Calculated properties

When Ga2AlAs3 (P3m1) is calculated with SevenNet-l3i5 (machine-learned potential), the E_f is -0.40 eV atom⁻¹.
When SnGe (F-43m) is calculated with AM05 (remark: without LO-TO splitting), the maximum zone-center phonon frequency (no LO-TO splitting) is 235 1/cm.
When Hf3VB4 (Pm, monoclinic) is calculated with PET-OMat-S (machine-learned potential), the min. optical phonon freq. at Γ (imag. as negative) is 135.3 1/cm.
We ran SCAN on rock-salt PbTe (Fm-3m) and found that its V/N is 34.1 Å^3/atom. When PbTe (Fm-3m) is measured, the volume is 33.61 Å³/atom (298 K, diffraction).
When TiVO4 (P-421m, tetragonal) (uniaxial [001] strain of -3%) is calculated with DFT-PBEsol, the density of states within about 0.4 eV of the Fermi energy is 0.391 states/eV per atom, the spin polarization near the Fermi level is 73.00 %, the largest local magnetic moment (spin contribution) is 0.690 μB, the strain energy per atom is 10.76 meV/atom and the axial stress under uniaxial loading (tensile positive) is -11.51 GPa.
When Ba2OsAlO6 (Fm-3m) is calculated with DFT-PBEsol (remark: not the ground state), the magnetization M is 0.26 μ_B/atom.
We ran DFT (LDA) on cubic barium zirconate (Pm-3m, cubic) and found that its ν (Hill average) is 0.252, its longitudinal wave speed c_L in a polycrystal is 7.013 km s⁻¹, its aggregate shear-wave velocity V_S is 4.041 km s⁻¹ and its Debye temperature from elastic wave velocities is 549.0 K. In the lab, BaZrO3 (Pm-3m) shows a Poisson's ratio of 0.31 and a Debye temperature of 544 K (from elastic constants, ultrasonic pulse echo).
We ran DFT-PBE on Tl2CdSnTe4 (I-42m) (-1.5% uniaxial strain along [110]) and found that its length of lattice vector a is 8.645 Å, its length of lattice vector c is 7.330 Å, its ρ is 6.974 g/cm3, its mean distance to the closest neighbouring atom is 3.027 Å, its distance from thallium to the closest atom in its first coordination shell is 3.621 Å and its d_max from Tl to its first coordination shell is 3.733 Å. In experiments on unstrained Tl2CdSnTe4 (I-42m), a = 8.425 Å.